Computed values

Within HSE06, K2BaMnV2O8 [P-3m1] (+2% biaxial strain in the (11-20) plane) is found to have a largest spin moment on one atom of 4.557 μB.
AlCo<sub>3</sub>Mo<sub>2</sub> [Cmmm, orthorhombic] (P = 4 GPa) was studied in r2SCAN, where its volume equals 12.1 Å³ per atom.
Within HSE06, Ti<sub>4</sub>CrNbSi<sub>2</sub>C<sub>8</sub> [Pm, monoclinic] is found to have a largest spin moment on one atom of 2.275 μB.
NiV<sub>2</sub>TiSi<sub>2</sub> [R-3m, rhombohedral] (ε<sub>biax</sub> = -1.5% in the (0001) plane) was studied in PBEsol (remark: doubtful: the average over energy may be far from the value at the Fermi level itself, and can even change the other way), where its density of states within about 0.2 eV of the Fermi level equals 1.084 states/eV per atom.
Within PBEsol, VMn2GaO6 [R3] (+1.6% biaxial strain in the (0001) plane, other dimensions held) is found to have a density of states within about 0.2 eV of the Fermi level of 0.373 states/eV per atom, a spin polarisation near the Fermi level of 99.84 %, a largest spin moment on one atom of 3.617 μB, an energy relative to the unstrained cell of 6.423 meV/atom and a mean in-plane stress, positive in tension of 7.051 GPa.
TiY<sub>3</sub>N [Pm-3m, cubic] was studied in SCAN, where its spin polarisation near the Fermi level equals 18.51 %.
TiHfSi [P4/nmm, tetragonal] was studied in SCAN+rVV10, where its computed band gap equals 0.00 eV.
Within r²SCAN+D3(BJ), Al<sub>6</sub>Se<sub>5</sub>S [P3m1, trigonal] (ε<sub>biax</sub> = -1.5% in the (0001) plane) is found to have a mean electron effective mass of 0.50 electron masses.
Within HSE06, GaB<sub>2</sub>NAs<sub>2</sub> [P3m1, trigonal] is found to have a computed band gap of 0.83 eV.
Mg2InAl2 [P2/m] was studied in PET-MAD-S 1.6 (machine-learned potential) (remark: without LO-TO splitting), where its highest zone-center phonon frequency equals 327 cm⁻¹.
Within r2SCAN, RhCrCoSe<sub>4</sub> [Cm, monoclinic] is found to have a volume of 18.2 Å³ per atom.
Within PET-MAD-S 1.6 (machine-learned potential), indium gallium zinc oxide (InGaZnO<sub>4</sub>) [R3m, rhombohedral] (ε<sub>biax</sub> = +0.5% in the (10-10) plane) is found to have an energy relative to the unstrained cell of 0.475 meV/atom and a mean in-plane stress, positive in tension of 1.276 GPa.
Within SCAN+rVV10, Ga2PAs [R-3m] is found to have a volume of 21.5 Å³ per atom.
Fe<sub>4</sub>V<sub>3</sub> [I4/mmm, tetragonal] (ε<sub>biax</sub> = -1% in the (001) plane) was studied in PBEsol (remark: doubtful), where its volume equals 11.5 Å³ per atom.
Within r2SCAN, Pt<sub>2</sub>Si<sub>3</sub> [P6<sub>3</sub>/mmc, hexagonal] (P = 8 GPa) is found to have a change in volume of -3.942 %.
Within PBEsol, BiMnNa [P4/nmm, tetragonal] is found to have a volume of 26.6 Å³ per atom.
Nb<sub>4</sub>SSe<sub>6</sub>Te [Cm, monoclinic] was studied in r²SCAN+D3(BJ), where its volume equals 22.6 Å³ per atom.
Within PBEsol, Zn<sub>4</sub>CoY [F-43m, cubic] (P = 10 GPa) is found to have a volume of 13.8 Å³ per atom.
Experimentally, N2 (Pa-3) has an optical gap of 8.5 eV (film, 6 K, VUV absorption). elemental nitrogen (N) [Cmcm, orthorhombic] was studied in HSE06+D3, where its computed smallest direct gap equals 9.592 eV.
Pd<sub>8</sub>Fe<sub>3</sub> [C2/m, monoclinic] was studied in EAM (force field), where its volume equals 13.9 Å³ per atom.
Pb<sub>3</sub>GeS<sub>2</sub>Se<sub>2</sub> [Cmmm, orthorhombic] was studied in HSE12, where its computed smallest direct gap equals 0.648 eV and its median energy of the optical transitions equals 3.128 eV.
GaRe<sub>2</sub>C [C2/m, monoclinic] was studied in r²SCAN-L, where its density of states within about 0.2 eV of the Fermi level equals 0.547 states/eV per atom.
Within r2SCAN, GaMg [C2/m, monoclinic] (uniaxial strain ε = +1.6% along [001]) is found to have a lattice constant c of 4.900 Å.
Within GW (G₀W₀@PBE), AgRb<sub>5</sub>O<sub>2</sub>Te [P4/mmm, tetragonal] is found to have a computed band gap of 2.45 eV.